* RbNa2BN2 in I4/mmm: r2SCAN density 3.00 g/cm^3, energy relative to competing phases -47 meV/atom, cohesive energy 3.76 eV atom⁻¹
* Ca4Ga3Si5 in Fmm2: r2SCAN mean atomic volume 21 Å^3/atom
* L12 hafnium trialuminide: PBEsol lowest principal resistivity ρ_min at room temperature (phonon scattering only) 7.72 uOhm cm, ratio of the resistivity along the least conductive direction to that along the most conductive 1.00, ρ_ph(77 K) from Ziman's resistivity formula 0.98 uOhm cm, phonon-limited TCR at room temperature 0.383 % per K, Drude transport lifetime τ_tr at room temperature 12.1 fs, PBEsol plasma energy 7.24 eV
* Sc2WO6 in P-31m: r2SCAN density 6.05 g/cm^3, energy relative to competing phases 112 meV/atom, cohesive energy 6.77 eV atom⁻¹
* LaRhGe3 in I4mm: r2SCAN lowest intraband plasma frequency over all polarization directions 3.89 eV, maximum directional plasma frequency ω_p,max 4.15 eV, RMS Fermi velocity v_F,rms 6.17 10⁵ m/s, electron mean free path–resistivity product λρ_0 20.0 10⁻¹⁶ Ω m², product of bulk resistivity and mean free path along the most favourable axis 17.4 10⁻¹⁶ Ω m², ρ × λ (worst-case axis) 21.5 10⁻¹⁶ Ω m²
* BaPd3Tl2 in P6mm: r2SCAN mean atomic volume 23 Å^3/atom
* Tm3ScNi8Sn4 in Pmm2: r2SCAN, Reuss's bound at 300 K bulk modulus (Reuss bound) at room temperature calculated with r²SCAN 113.9 GPa
* gold monobromide in Cmme: vdW-DF-cx mean atomic volume 27 Å^3/atom [expt.: AuBr (I41/amd): volume 27.85 Å³/atom (diffraction)]